DFT results

Calculations on CdZnSe2 (P-4m2) with HSE06@PBE yield a calculated band gap of 1.54 eV. In experiments on CdZnSe2 (alloy, F-43m), the band gap is 2.1 eV (experimental value quoted from Adachi's 2009 compilation). With r²SCAN+rVV10, we obtain for VCuAsO6 (Cc, no. 9) a magnetization M of 0.11 Bohr magnetons per atom. Calculations on ordered In0.75Ga0.25Sb0.5As0.5 (P-4m2, no. 115) with PBEsol yield an elastic modulus C44 of 30.22 GPa, a ν_VRH of 0.304, an empirically estimated Vickers hardness of 3.426 GPa, a polycrystalline longitudinal sound velocity of 3.787 km s⁻¹, a transverse sound velocity vt of the polycrystalline aggregate of 2.010 km s⁻¹ and a Debye temperature derived from elastic moduli of 215.6 K. With rVV10, we obtain for ReNBr (P-6m2, no. 187) an a-axis length of 2.987 Å, a c of 11.54 Å, a crystallographic density Dx of 10.44 g/cm3 and a mean nearest-neighbour (NN) spacing of 2.393 Å.